- B₆P₄SbAs in C222: GGA-PBEsol volume per atom 12.8 Å³/atom
- Na₄IrO₄ in I4/m: GGA-PBE volume per atom 14.0 Å³/atom
- ordered InP₀.₂₅As₀.₅Sb₀.₂₅ in Pmm2: MACE-MPA-0 (machine-learned potential) volume per atom 30.3 Å³/atom
- WTeMo₂O₁₂ in Cm: PET-OMAD-S (machine-learned potential) volume per atom 14.2 Å³/atom
- ordered LiTa₀.₅Nb₀.₅O₃ in Amm2: MACE-MPA-0 (machine-learned potential) volume per atom 14.7 Å³/atom
- TiNbNi₂Al₄ in Pmm2: SevenNet-l3i5 (machine-learned potential) volume per atom 14.4 Å³/atom
- CsRb₃Na₂O₆ in Pmm2: GGA-PBEsol volume per atom 20.2 Å³/atom
- CrFeAs in P4/nmm: MACE-MPA-0 (machine-learned potential) volume per atom 13.1 Å³/atom
- cubic SrZrO3 in Pm-3m: SevenNet-l3i5 (machine-learned potential) volume per atom 14.8 Å³/atom [lab value: SrZrO3 (Pnma): volume 13.79 Å³/atom (diffraction)]
- W2MoS3Se3 in Cm: PBE+D3(BJ) volume per atom 18.7 Å³/atom
- CdI2-type SnSe₂: CHGNet 0.3.0+D3(BJ) (machine-learned potential) volume per atom 24.6 Å³/atom [lab value: volume 25.74 Å³/atom (diffraction)]
- Al₂Cu in P2/m: MACE-MPA-0 (machine-learned potential) volume per atom 14.5 Å³/atom [lab value: Al2Cu (I4/mcm): volume 14.96 Å³/atom (diffraction)]
- ordered Sc₀.₂₅Al₀.₇₅N in P4̄3m: PET-OMat-S (machine-learned potential) volume per atom 11.6 Å³/atom
- Rb₂CrF₆ in Fm3̄m: MACE-MPA-0 (machine-learned potential) volume per atom 20.6 Å³/atom [lab value: volume 17.20 Å³/atom (diffraction)]
- Pt2Al3 in P-3m1: MEAM (force field) volume per atom 16.2 Å³/atom
- Ga4AlBi5 in Imm2: GGA-PBEsol volume per atom 31.8 Å³/atom
- Y4HfZrO10 in Amm2: SevenNet-0 (machine-learned potential) volume per atom 16.0 Å³/atom
- ordered Ta₀.₅Nb₀.₅Te₄ in P422: GGA-PBE volume per atom 30.6 Å³/atom
- Fe₂Si in P3̄m1: CHGNet 0.3.0 (machine-learned potential) volume per atom 10.8 Å³/atom
- ullmannite-type NiSbSe: MACE-MPA-0 (machine-learned potential) volume per atom 18.9 Å³/atom [lab value: volume 18.79 Å³/atom (diffraction)]
- beta-NaFeO2-type ZnGeN₂: GGA-PBE volume per atom 11.7 Å³/atom [lab value: volume 11.40 Å³/atom (diffraction)]
- AgAlSSe in Cc: GGA-PBE volume per atom 23.4 Å³/atom
- alpha-NaVO₃: MACE-MPA-0 (machine-learned potential) volume per atom 15.3 Å³/atom [lab value: NaVO3 (Cc): volume 13.74 Å³/atom (diffraction)]
- WP in P6̄m2: MACE-MPA-0 (machine-learned potential) volume per atom 14.4 Å³/atom [lab value: WP (Pnma): volume 14.39 Å³/atom (diffraction)]
- Pt₂Ga₃ in P3̄m1: MACE-MPA-0 (machine-learned potential) volume per atom 16.7 Å³/atom [lab value: volume 15.95 Å³/atom (diffraction)]
- Al2In4P2As3Sb in P1: r2SCAN+D4 volume per atom 26.2 Å³/atom
- KMgAs in P4/nmm: GGA-PBE volume per atom 27.5 Å³/atom
- AlAs in Pa-3: r²SCAN volume per atom 21.1 Å³/atom [lab value: AlAs (F-43m): volume 22.67 Å³/atom (diffraction)]
- CoIr₃Si₄ in Pm: MACE-MPA-0 (machine-learned potential) volume per atom 13.8 Å³/atom
- Pb2CGe in P63mc: GGA-PBE volume per atom 26.0 Å³/atom
- rhombohedral Bi in R-3m: PET-OMat-S (machine-learned potential) volume per atom 36.7 Å³/atom [lab value: volume 35.38 Å³/atom (diffraction)]
- InGaAl₄N₆ in Cm: MACE-MPA-0 (machine-learned potential) volume per atom 11.6 Å³/atom